Computed values

## HZO [P21/c, monoclinic]
HSE06@PBE results
computed lowest direct band-gap energy E_dir: 5.612 eV

## SnGeO4 [Cmmm, orthorhombic]
DFT-PBEsol results
computed lowest direct band-gap energy E_dir: 0.919 eV

## ilmenite-type ZnGeO3 [R-3], +1% biaxial strain in the (10-10) plane, other dimensions held
HSE06@PBE results
computed lowest direct band-gap energy E_dir: 3.869 eV

## ScGeBi3Se7 [P3m1, trigonal]
HSEsol results
computed lowest direct band-gap energy E_dir: 1.065 eV

## PbFI [P4/nmm, tetragonal]
WC results
remark: doubtful: it relaxed to a cell whose proportions differ from the given one's by over 8%
computed lowest direct band-gap energy E_dir: 1.749 eV

## ZrSnS2Se2, 2D sheet
DFT-HSE06 results
remark: doubtful: the step to a band edge, which was taken from another method's bands, may not hold here
computed lowest direct band-gap energy E_dir: 0.872 eV

## Si2P2O [Cmc21]
PBEsol+D3 results
computed lowest direct band-gap energy E_dir: 1.733 eV

## Y3In5N8 [Cmm2, orthorhombic], biaxial ε∥ = -1.2%, (001) plane
HSE06@PBE results
computed lowest direct band-gap energy E_dir: 2.228 eV

## gallite (copper gallium disulfide)
DFT-PBEsol results
computed lowest direct band-gap energy E_dir: 0.496 eV
experiment: band gap 2.5 eV (10 K, free-exciton photoluminescence)

## CdZnSn2O6 [R3, rhombohedral], shear strain of +2.25% between the [1-100] and [0001] directions
HSE06@PBE results
computed lowest direct band-gap energy E_dir: 3.041 eV

## Bi2SSeTe, sheet, -0.75% biaxial strain in its plane
DFT-PBE results
computed lowest direct band-gap energy E_dir: 1.383 eV

## Ba4HfO6 [R-3c], +1% biaxial strain in the (0001) plane
PBE0@PBE results
computed lowest direct band-gap energy E_dir: 5.344 eV

## HfSiO4 [Cmmm], +2.4% biaxial strain in the (100) plane, other dimensions held
DFT (LDA) results
computed lowest direct band-gap energy E_dir: 1.713 eV

## B2S2Te [I41md]
MS2 results
computed lowest direct band-gap energy E_dir: 2.372 eV

## potassium aluminum tetrafluoride [I-4m2, tetragonal]
DFT-r2SCAN results
computed lowest direct band-gap energy E_dir: 7.240 eV

## Mo2Se3Te [P3m1, trigonal], under uniaxial strain of -0.75% in the [0001] direction
GW (G0W0@PBE) results
computed lowest direct band-gap energy E_dir: 1.435 eV
experiment: Mo2Se3Te (alloy, P63/mmc): optical gap 1.42 eV (1 layer, photoluminescence peak)

## Pb2TeSeO6 [Pm], -3% uniaxial strain along [010]
PBE0@PBE results
computed lowest direct band-gap energy E_dir: 4.497 eV

## 1T-hafnium diselenide, shear strain of +3.6% between the [11-20] and [0001] directions
rev-vdW-DF2 results
computed lowest direct band-gap energy E_dir: 1.453 eV
experiment: unstrained HfSe2 (1T, P-3m1): smallest direct gap 2.02 eV (reflectivity)

## 2H-copper indium oxide
HSEsol results
computed lowest direct band-gap energy E_dir: 2.612 eV

## Ca2HfZrO6 [Fm-3m, cubic]
DFT-PBEsol results
computed lowest direct band-gap energy E_dir: 3.469 eV

## In2GaSe3, sheet, +0.5% uniaxial strain along a shortest lattice vector
HSE06@PBE results
computed lowest direct band-gap energy E_dir: 2.506 eV

## PbSrTiSnO6 [P4/mmm, tetragonal], in the PbSrHfSnO6 lattice
DFT-PBEsol results
computed lowest direct band-gap energy E_dir: 2.069 eV

## Mg3CTe [Pm-3m, cubic], biaxial ε∥ = -0.8%, (001) plane
DFT-PBEsol results
computed lowest direct band-gap energy E_dir: 0.636 eV

## zinc blende SiGe [F-43m, cubic]
RPBE results
computed lowest direct band-gap energy E_dir: 1.189 eV

## LaTaN2F2 [Cmc21, orthorhombic], shear strain of +3.38% between the [001] and [010] directions
WC results
computed lowest direct band-gap energy E_dir: 2.605 eV

## caesium oxide [P63/mmc, hexagonal]
LDA (VWN) results
computed lowest direct band-gap energy E_dir: 1.149 eV
experiment: Cs2O (R-3m): smallest direct gap 2.2 eV (powder, 4.2 K, optical absorption)

## ZrSi5N8 [I-4, tetragonal], under uniaxial strain of -0.8% in the [100] direction
HSE06@PBE results
computed lowest direct band-gap energy E_dir: 4.570 eV

## Li6O2ClBr [P4/mmm], +1.2% uniaxial strain along [001]
DFT (LDA) results
computed lowest direct band-gap energy E_dir: 4.399 eV

## Ge2SSe [Pm, monoclinic], biaxial ε∥ = +1%, (001) plane
rVV10 results
computed lowest direct band-gap energy E_dir: 1.183 eV
experiment: unstrained Ge2SSe (alloy, Pnma): smallest direct gap 1.38 eV (polarised absorption and photoreflectance)

## zinc silicon nitride [R3m, rhombohedral], biaxial ε∥ = +3%, (10-10) plane
PBEsol+D3(BJ) results
computed lowest direct band-gap energy E_dir: 0.501 eV

## BaSrZr2O6 [I-42m]
DFT-PBEsol results
computed lowest direct band-gap energy E_dir: 3.415 eV

## hexagonal barium hydride
PBE+D3 results
computed lowest direct band-gap energy E_dir: 2.783 eV